According to GGA-PBE, Ti2Pt2AlP (R3m) has a unit-cell edge length a of 4.189 Å, a c-axis lattice parameter of 20.64 Å, a ρ of 8.638 g/cm^3 and an average nearest-neighbor distance of 2.550 Å.
According to PBE+U, orthorhombic In7Ni2Eu3 (Cmmm) has a unit-cell edge length a of 4.777 Å, a lattice constant b of 27.33 Å and a c-axis lattice parameter of 4.771 Å.
According to HSE06@PBE, SnS (Pnma) (+1% uniaxial strain along [001]) (remark: doubtful: the k-points may have missed a band edge, or a crossing of bands) has a theoretical bandgap energy of 1.01 eV. Measurements on unstrained SnS (herzenbergite, Pnma) find a band gap of 1.1 eV (indirect).
According to GGA-PBE, a two-dimensional crystal of As4S3Se3 (ε_biax = +2% in plane) (remark: doubtful) has an EA of 4.62 eV.
At the EAM (force field) level, rhombohedral AlCu2Ag (R3m) (at 1.5 GPa) shows a V/N of 14.3 Å^3/atom.
According to GGA-PBE, rhombohedral In3GaO6 (R-3) has an elastic modulus C33 of 159.1 GPa, an elastic modulus C44 of 48.00 GPa, a ν (Hill average) of 0.290, a longitudinal wave velocity of the polycrystalline aggregate of 5.563 km/s, a transverse elastic wave velocity in the polycrystal of 3.025 km/s and a Debye temperature derived from elastic moduli of 428.1 K.
According to LDA, fcc Ru has a density of states within about 0.2 eV of the Fermi energy of 1.029 states/eV per atom, an average electron speed at the Fermi level of 7.100 10⁵ m/s, a modulus of rigidity (Hill average) of 207.2 GPa, a Hill-averaged Young's modulus of 521.9 GPa, an elastic modulus C11 of 542.9 GPa and an elastic modulus C12 of 271.3 GPa. Experiment gives Ru (P63/mmc) a Young's modulus of 414 GPa (static). Experiment gives Ru (hcp, P63/mmc) a shear modulus of 171 GPa (298 K, approximate).
According to WC, A15 RhNb3 ((001) plane strained biaxially by -0.8%) has a density of states within about 0.2 eV of the Fermi energy of 0.781 states/eV per atom.
According to r²SCAN, trigonal W3CsCl9 (P-3) has a theoretical bandgap energy of 0.00 eV.
At the PBE+D3(BJ) level, monoclinic Sb4S3Te3 (C2/m) shows a V/N of 28.2 Å^3/atom.
According to r²SCAN, tetragonal HgSr2H6 (I4/mmm) has a theoretical bandgap energy of 0.00 eV.
At the GGA-PBEsol level, a sheet of Al2SeS (remark: doubtful) shows an average nearest-neighbor distance of 2.383 Å.
At the HSE level, half-Heusler PtHfGe shows a theoretical Eg (direct) of 2.125 eV.
According to GGA-PBEsol, rhombohedral HfZrO4 (R-3m) (lattice parameters set to ZrTiO4 values) has a theoretical bandgap energy of 3.61 eV.
At the PET-OMat-S (machine-learned potential) level, TbCo2Ni3 (Cmmm) (+1% biaxial strain in the (100) plane) shows a V/N of 13.8 Å^3/atom.
According to GGA-PBEsol, tetragonal FeHgBa2S4 (P4/mmm) has a formation enthalpy of -1.16 eV atom⁻¹.
At the SevenNet-l3i5 (machine-learned potential) level, NiAs-type NiTe shows a lowest optical phonon frequency at Γ (imaginary shown as negative) of 12.69 1/cm.
According to PET-OMAD-S (machine-learned potential), monoclinic Nb7ZrN8 (C2/m) ((010) plane strained biaxially by +2%) has an E_strained − E_unstrained of 11.63 meV/atom and a mean in-plane stress σ∥ (positive = tensile) of 8.124 GPa.
According to GGA-PBE, TiGeSiN4 (Cm) (remark: doubtful: the gap is so narrow that the bands may be crossed or inverted) has a theoretical Eg (direct) of 0.019 eV.
At the r²SCAN level, zinc-blende AlAs (F-43m) (-3% biaxial strain in the (001) plane) shows a ρ of 3.827 g/cm^3, an average nearest-neighbor distance of 2.432 Å, a shortest Al nearest-neighbour distance of 2.432 Å, a largest Al–ligand distance in the first coordination shell of 2.432 Å and a strain perpendicular to the (001) plane of 2.772 %. Measurements on unstrained AlAs (F-43m) find a density of 3.73 g/cm³ (300 K).
At the GGA-PBE level, trigonal ZnMgO2 (P3m1) ((0001) plane strained biaxially by -1%) shows a theoretical Eg (direct) of 1.644 eV. In the lab, ZnMgO2 (alloy, P63mc) shows a band gap of 4.5 eV (film).
At the PW91 level, a two-dimensional crystal of Sn2SiGeSe8 shows a VBM depth below vacuum of 5.80 eV.
At the PET-OMat-S (machine-learned potential) level, orthorhombic InTlAsBr (Fmmm) ((100) plane strained biaxially by +2%) shows a V/N of 31.9 Å^3/atom.
At the r2SCAN+rVV10 level, MnCoP (Pnma) (remark: doubtful: it includes the strain energy of another functional's geometry) shows a formation enthalpy of -0.68 eV atom⁻¹.
At the LDA (VWN) level, TiVCN (P3m1) (on the lattice of TiNbCN) shows a theoretical bandgap energy of 0.00 eV.
At the SCAN level, Pd2ZnBi (Fm-3m) (on the lattice of Pd2AgBi) shows a density of states within about 0.2 eV of the Fermi energy of 0.291 states/eV per atom and an average electron speed at the Fermi level of 7.989 10⁵ m/s.
At the r²SCAN level, orthorhombic Nb4AsP3 (Pmm2) ((001) plane strained biaxially by -1%) shows a V/N of 16.2 Å^3/atom.
According to GGA-PBE, orthorhombic FeLi3N2 (Ibam) (under +1.8% shear between [001] and [100]) has an average nearest-neighbor distance of 1.990 Å, a shortest N nearest-neighbour distance of 1.906 Å and a largest N–ligand distance in the first coordination shell of 2.177 Å.
At the GGA-PBEsol level, δ-WN (P-6m2) shows a bulk modulus B0 of 409 GPa. Experiment gives it a bulk modulus of 342 GPa (powder, hydrostatic volume compression).
According to GGA-PBEsol, tetragonal ReCrO6 (P4mm) has a density of states within about 0.2 eV of the Fermi energy of 0.267 states/eV per atom.
At the MACE-MPA-0+D3(BJ) (machine-learned potential) level, tetragonal NbRb3Te4 (I-42m) (remark: without LO-TO splitting) shows a highest optical phonon frequency at Γ of 244 1/cm.
According to r²SCAN, orthorhombic Al2WTi (Pmmm) (under +2.25% shear between [001] and [010]) has an average nearest-neighbor distance of 2.707 Å, a shortest Ti nearest-neighbour distance of 2.731 Å and a largest Ti–ligand distance in the first coordination shell of 2.869 Å.